Calculated properties

[r2SCAN meta-GGA] BiCl3 (bismuth chloride) (P2_1/m): high-frequency dielectric constant ε_∞ (r2SCAN) = 4.65
[r2SCAN meta-GGA] Li2ZrN2 (P-3m1): high-frequency dielectric constant ε_∞ (r2SCAN) = 6.81
[r2SCAN meta-GGA] Li2BaGeS4 (I-42m): high-frequency dielectric constant ε_∞ (r2SCAN) = 4.48
[r2SCAN meta-GGA] monoclinic thallium gallium disulfide: high-frequency dielectric constant ε_∞ (r2SCAN) = 6.32 [lab value: electronic permittivity 6.35 (in the basal plane, 300 K, Wemple-DiDomenico fit to the visible and near-infrared index)]